Calculated properties

When rhombohedral Sr2BiSbO6 [R-3] is calculated with PBEsol, the calculated E_g (direct) is 2.788 eV.

We ran rVV10 on HfSSe [P3m1] (at 1 GPa) and found that its calculated E_g (direct) is 0.960 eV.

We ran HSE06 on rhombohedral LiTaSe3 [R3c] (remark: doubtful: the cells may differ in a second way, such as a distortion that only some of them made, so their differences needn't come from the stated change) and found that its calculated E_g (direct) is 1.448 eV.

Experimentally, unstrained TiO2 (anatase, I41/amd) has a smallest direct gap of 3.98 eV (experiment quoted from earlier work). We ran r2SCAN on titanium(IV) oxide(B) (sheared by +1.5% between the [001] and [010] axes) and found that its calculated E_g (direct) is 3.400 eV.

When cubic Ba2LaAsO6 [Fm-3m] is calculated with evGW0@r2SCAN, the calculated E_g (direct) is 5.950 eV.

In the lab, unstrained KBe2BO3F2 (R32) shows an optical gap of 8.45 eV (UV absorption edge). We ran rMS-RPBEl on KBe2BO3F2 [R32] (-0.75% biaxial strain in the (10-10) plane) and found that its calculated E_g (direct) is 6.724 eV.

When orthorhombic ordered Zn0.5Cd0.25Hg0.25S0.75Se0.25 [Amm2] (biaxially strained by +0.75% in the (100) plane) is calculated with r2SCAN, the calculated E_g (direct) is 0.906 eV.

Measurements on Cu2ZnSiS4 (Pmn21) find a smallest direct gap of 3.39 eV (wurtz-stannite, single crystal, E perpendicular to c, extrapolated to 0 K, piezoreflectance). When orthorhombic CZSiS [Pmn21] is calculated with HSE06, the calculated E_g (direct) is 2.684 eV.

When rhombohedral ordered In0.6Al0.4As0.6Sb0.4 [R3m] (biaxially strained by -1.5% in the (10-10) plane) is calculated with HSE12s+SOC (remark: doubtful: the gap is so narrow that the bands may be crossed or inverted), the calculated E_g (direct) is 0.066 eV.

We ran HSE06 on orthorhombic Tl2H2I3Br [Fmm2] and found that its calculated E_g (direct) is 2.910 eV.

Experiment gives Ta2O5 (Amm2) at ambient pressure a band gap of 4.0 eV (powder, diffuse reflectance). When orthorhombic ditantalum pentoxide [Pmmn] (at 20 gigapascals) is calculated with GLLB-SC, the calculated E_g (direct) is 5.126 eV.

When tetragonal LiCa2PSe [P4/mmm] (biaxially strained by -3% in the (001) plane) is calculated with DD-r2SCANH, the calculated E_g (direct) is 2.610 eV.

We ran r2SCAN on trigonal tin monocarbide [P3m1] (+2.4% equibiaxial strain in (0001), other strain components zero) and found that its calculated E_g (direct) is 0.708 eV.

We ran HSE06 on Zn2SSe [P-4m2] (at 1.5 GPa) and found that its calculated E_g (direct) is 2.774 eV.

We ran TPSS on tetragonal lutetium orthotantalate [I41/a] and found that its calculated E_g (direct) is 4.501 eV.

When tetragonal sodium cadmium orthophosphate [I-4] (biaxially strained by -1.5% in the (100) plane) is calculated with rVV10, the calculated E_g (direct) is 3.490 eV.